Calculated properties

## Li2SbOF5 in P3_1, (0001)-plane biaxial strain: +1.6%
MACE-MPA-0 (machine-learned potential) results
V/N: 12.2 Å3/atom

## Mn3Ni6InGa2 in P-3m1, (0001)-plane biaxial strain: +1.2%
MACE-MPA-0 (machine-learned potential) results
V/N: 13.1 Å3/atom

## NbCo2Al in P4/mmm
DFT (PBE) results
V/N: 12.8 Å3/atom

## α-CsSnBr3
PET-OMat-S (machine-learned potential) results
V/N: 41.1 Å3/atom

## WMo3S8 in P-6m2, (0001)-plane biaxial strain: -0.8%
GFN1-xTB (tight binding) results
remark: doubtful: it relaxed to a cell whose proportions differ from the given one's by over 8%
V/N: 17.3 Å3/atom

## Bi2CrIrO6 in P4mm
DFT (PBEsol) results
V/N: 12.3 Å3/atom

## calcite-type GaBO3 in R-3c
DFT (PBE) results
V/N: 9.0 Å3/atom
measured: volume = 8.53 Å³/atom (100 K, diffraction)

## RbCdF3 in Pm-3m, (110)-plane biaxial strain: -2.25%
DFT (PBE) results
V/N: 17.8 Å3/atom

## SrHfSb6 in Cm, at 1.5 GPa
DFT (PBE) results
V/N: 28.0 Å3/atom

## CsGa7 in R-3m
PET-OMAD-S (machine-learned potential) results
V/N: 22.4 Å3/atom
measured: volume = 22.97 Å³/atom (diffraction)

## Hf4ZrN5 in I4/mmm, (001)-plane biaxial strain: -1%
PET-MAD-S 1.6 (machine-learned potential) results
V/N: 11.5 Å3/atom

## In2AlGaN4 in P3m1
PET-OMAD-S (machine-learned potential) results
V/N: 13.2 Å3/atom

## Mo7W in Im-3m, under uniaxial strain of -1% in the [001] direction
MACE-MPA-0 (machine-learned potential) results
V/N: 15.6 Å3/atom

## wurtzite ZnS
SevenNet-0+D3(BJ) (machine-learned potential) results
V/N: 19.5 Å3/atom
measured: volume = 19.81 Å³/atom (diffraction)

## MoTiIrAl6 in P2, at 7.5 GPa
DFT (PBE) results
V/N: 14.6 Å3/atom

## SrIn2Si2 in P4mm
DFT (PBEsol) results
V/N: 29.0 Å3/atom

## Nb3MoCrN5 in P3m1, at 9 GPa
DFT (PBEsol) results
V/N: 9.7 Å3/atom

## K2Si3C in R32
DFT (PBE) results
V/N: 28.4 Å3/atom

## GeSn7 in P-43m
DFT (PBEsol) results
V/N: 33.1 Å3/atom

## NaInSe2 in R-3m, -1.2% uniaxial strain along [1-100]
DFT (PBEsol) results
V/N: 23.7 Å3/atom
measured: unstrained NaInSe2 (R-3m): volume = 23.79 Å³/atom (diffraction)

## hcp Ta
SevenNet-0 (machine-learned potential) results
V/N: 18.8 Å3/atom
measured: Ta (P-421m): volume = 18.44 Å³/atom (295 K, diffraction)

## CrAl3O6 in R3
MACE-MPA-0 (machine-learned potential) results
V/N: 9.1 Å3/atom

## TiWO5 in Pmm2, +1.6% uniaxial strain along [010]
r2SCAN meta-GGA results
V/N: 13.3 Å3/atom

## ZrSiN2O in Cc
DFT (PBE) results
V/N: 15.7 Å3/atom

## GaAl3P3As in Pmm2
MACE-MPA-0 (machine-learned potential) results
V/N: 21.4 Å3/atom

## B1 PbSe, (111)-plane biaxial strain: +1%
GFN1-xTB (tight binding) results
V/N: 26.2 Å3/atom
measured: unstrained PbSe (Fm-3m): volume = 28.45 Å³/atom (120 K, diffraction)

## LaLuO3 in C2/m, under uniaxial strain of +1.5% in the [010] direction
MACE-MPA-0 (machine-learned potential) results
V/N: 14.9 Å3/atom

## Mg4MnO5 in R-3m, under uniaxial strain of +1.6% in the [0001] direction
MACE-MPA-0 (machine-learned potential) results
V/N: 10.2 Å3/atom

## FeCoPtNi in Pmmm, under uniaxial strain of -1% in the [010] direction
PET-OMat-S (machine-learned potential) results
V/N: 12.4 Å3/atom

## Zr2Ge2TeO in P4mm, at 5 GPa
MACE-MPA-0 (machine-learned potential) results
V/N: 17.9 Å3/atom

## RuCo2NiSi8 in C2/m, (010)-plane biaxial strain: +1%
revPBE results
V/N: 13.9 Å3/atom

## GeSe2 in Pa-3
rVV10 results
V/N: 26.3 Å3/atom